optB86b-vdW gives Ac2 Ba1 Bi2 S1 (P-3m1, #164) a calculated band gap of 0.0 eV.

PBEsol gives Pd2InGa (P63/mmc) a calculated band gap of 0.0 eV.

r2SCAN predicts that Cd1 Ga1 In1 Te4 (I-4, #82) has a calculated band gap of 1.5 eV.

r²SCAN+rVV10 predicts that β-tellurium(I) iodide has a calculated band gap of 0.9 eV. Experiment gives it a band gap of 0.78 eV (β, single crystal, thermal gap from conductivity, electrical conductivity vs temperature).

r²SCAN+U gives erbium nickelate perovskite (P2<sub>1</sub>/c, #14) (remark: 4f levels left out) a calculated band gap of 0.4 eV.

DD-r²SCANH gives B2 F7 Na1 (P1, #1) a calculated band gap of 15.8 eV.

an optimally tuned hybrid with spin-orbit coupling predicts that Be2 O7 Rb2 Si2 (Pnn2, #34) has a calculated band gap of 8.4 eV.

PBEsol gives Bi2 F8 Hg1 (C2/m, #12) a calculated band gap of 3.0 eV.

r2SCAN predicts that Be1 Hf1 Pt1 (P6<sub>3</sub>/mmc, #194) has a calculated band gap of 0.0 eV.

r²SCANh gives Mg1 Se2 Zn1 (I-42d, #122) a calculated band gap of 3.2 eV.

GW (G₀W₀@r²SCAN) predicts that Be1 Cs2 Se4 Zn2 (C222, #21) has a calculated band gap of 3.7 eV.

r2SCAN predicts that Al1 Fe3 O6 (R3, #146) has a calculated band gap of 1.5 eV.

HSE06 predicts that ditellurium chloride (Fmmm, #69) has a calculated band gap of 0.0 eV.

r²SCANh gives Cd2 P2 Sr1 (P-3m1, #164) a calculated band gap of 1.7 eV. Experiment gives it a band gap of 1.29 eV (a direct gap, at 298 K, by photoluminescence, on a powder).

HSE06 predicts that Ca5SiAs2 (Ama2) has a calculated band gap of 0.0 eV.

PBE predicts that Ga2 Ge1 N4 Zn1 (Pmn2<sub>1</sub>, #31) has a calculated band gap of 1.7 eV. When Ga2 Ge1 N4 Zn1 (alloy, P63mc) is measured, the band gap is 3.02 eV.

PBE gives H8 Rb3 Y2 (I4/mmm, #139) a calculated band gap of 0.0 eV.

r²SCANh gives Be4 O5 Sr1 (P1, #1) a calculated band gap of 5.5 eV.

r²SCAN+U predicts that As1 Bi1 Ni1 O5 (P-1, #2) has a calculated band gap of 3.6 eV.

r²SCAN+U predicts that Li3Co2O5 (P-1) has a calculated band gap of 1.1 eV.

HSE06 predicts that Ag2 La1 Li1 P2 (P-3m1, #164) has a calculated band gap of 0.5 eV.

r2SCAN predicts that Co3 Ni3 Re1 W1 (P-6m2, #187) has a calculated band gap of 0.0 eV.

r²SCAN+D4 gives Br2 H4 O2 Se1 (P1, #1) a calculated band gap of 0.8 eV.

HSE06 gives wurtzite manganous oxide a calculated band gap of 2.0 eV. When MnO (Fm-3m) is measured, the band gap is 3.6 eV (298 K).